Benchmark for BaNiGe (Pnma)

### Volume
| source | value | notes |
|---|---|---|
| SevenNet-0 (machine-learned potential) | 25.74 Å³/atom | calculated |
| PBE | 25.35 Å³/atom | calculated |
| r²SCAN+SOC | 25.21 Å³/atom | calculated |
| r²SCAN+rVV10 | 24.72 Å³/atom | calculated |
| vdW-DF2 | 27.54 Å³/atom | calculated |
| LDA | 23.21 Å³/atom | calculated |
| PBEsol | 24.09 Å³/atom | calculated |
| r²SCAN | 25.22 Å³/atom | calculated |
| GAM | 28.15 Å³/atom | calculated |
| PET-MAD-S 1.6 (machine-learned potential) | 25.45 Å³/atom | calculated |
| lab | 25.03 Å³/atom | 293 K, diffraction |